Calculated properties

B20 manganese monosilicide by PBE0 → lattice parameter a 4.720 angstrom [experiment: a = 4.56 Å]